We ran DFT (PBEsol) on Pd1 Ti1 Zn2 in No. 216 (remark: without LO-TO splitting) and found that its top zone-centre optical mode is 247 cm^-1.
When Ag1 Cu2 Ir1 in No. 123 (at 2.5 GPa) is calculated with DFT (r2SCAN) (remark: without LO-TO splitting), the top zone-centre optical mode is 230 cm^-1.
We ran SOGGA on AlB2-type CrB2 (+0.75% biaxial strain in the (11-20) plane) (remark: without LO-TO splitting) and found that its top zone-centre optical mode is 955 cm^-1.
When Hg1 Mg3 O4 in No. 115 is calculated with DFT (PBEsol) (remark: without LO-TO splitting), the top zone-centre optical mode is 599 cm^-1.
We ran DFT (r2SCAN) on Pb3 Ru5 in No. 65 (remark: without LO-TO splitting) and found that its top zone-centre optical mode is 191 cm^-1.
When Ca2 Cd1 Te4 Zn1 in No. 82 is calculated with DFT (PBEsol) (remark: without LO-TO splitting), the top zone-centre optical mode is 188 cm^-1.
When AgCu in Pm-3m (on the lattice of PdCu) is calculated with PET-OMat-S (machine-learned potential) (remark: without LO-TO splitting), the top zone-centre optical mode is 220 cm^-1.
When P2 Sc1 Ti1 in No. 166 is calculated with MACE-MPA-0 (machine-learned potential) (remark: without LO-TO splitting), the top zone-centre optical mode is 362 cm^-1.
When Ag2 Cd1 La1 in No. 166 is calculated with hybrid DFT (HSE06) (remark: without LO-TO splitting), the top zone-centre optical mode is 138 cm^-1.
We ran DFT-LDA on Al1 Br2 in No. 12 (on the lattice of GaBr2) (remark: doubtful: it relaxed to a cell whose proportions differ from the given one's by over 8%; without LO-TO splitting) and found that its top zone-centre optical mode is 474 cm^-1.
We ran DFT (r2SCAN) on Au1 La1 O2 S1 in No. 4 (remark: without LO-TO splitting) and found that its top zone-centre optical mode is 578 cm^-1.
We ran DFT (r2SCAN) on ScNi5 in F-43m (-0.8% biaxial strain in the (111) plane) (remark: without LO-TO splitting) and found that its top zone-centre optical mode is 411 cm^-1.
We ran DFT (PBEsol) on TaGaP in P4/nmm (remark: without LO-TO splitting) and found that its top zone-centre optical mode is 335 cm^-1.
We ran SevenNet-0 (machine-learned potential) on Ge1 Mn2 Pr1 Si1 in No. 107 (remark: without LO-TO splitting) and found that its top zone-centre optical mode is 333 cm^-1.
When S1 Se1 W1 in No. 187 (+2.4% shear strain between [1-100] and [0001]) is calculated with HSE06+D3 (remark: without LO-TO splitting), the top zone-centre optical mode is 449 cm^-1. As measured, S1 Se1 W1 (Janus 2H-type monolayer, P3m1) has a highest zone-centre phonon of 420 cm⁻¹ (monolayer, 298 K, Raman).
We ran PBE0 on MgCdGe2As4 in I-4 (+1% uniaxial strain along [100]) (remark: without LO-TO splitting) and found that its top zone-centre optical mode is 294 cm^-1.
When SrZnO2 in P3121 is calculated with BEEF-vdW (remark: without LO-TO splitting), the top zone-centre optical mode is 587 cm^-1.
We ran HSE06+D3 on In1 S4 Sb1 in No. 10 (-0.5% uniaxial strain along [010]) (remark: without LO-TO splitting) and found that its top zone-centre optical mode is 361 cm^-1.
We ran hybrid DFT (HSE06) on marcasite-type RuSb2 (remark: without LO-TO splitting) and found that its top zone-centre optical mode is 259 cm^-1.
When In2 Pt1 Rh1 Ti2 in No. 187 is calculated with hybrid DFT (HSE06) (remark: without LO-TO splitting), the top zone-centre optical mode is 246 cm^-1.
We ran DFT (PBEsol) on Si1 Sn1 in No. 186 (+2% biaxial strain in the (0001) plane, other dimensions held) (remark: without LO-TO splitting) and found that its top zone-centre optical mode is 330 cm^-1.
When Au2 Cu1 Fr1 Se2 in No. 12 (+2% uniaxial strain along [010]) is calculated with DFT (PBEsol) (remark: without LO-TO splitting), the top zone-centre optical mode is 305 cm^-1.
We ran DFT (PBEsol) on Cu1 Ni4 Zr1 in No. 216 (remark: without LO-TO splitting) and found that its top zone-centre optical mode is 409 cm^-1.
When Ca1 Se8 Sr3 in No. 3 (+2.4% uniaxial strain along [001], other dimensions held) is calculated with hybrid DFT (HSE06) (remark: without LO-TO splitting), the top zone-centre optical mode is 262 cm^-1.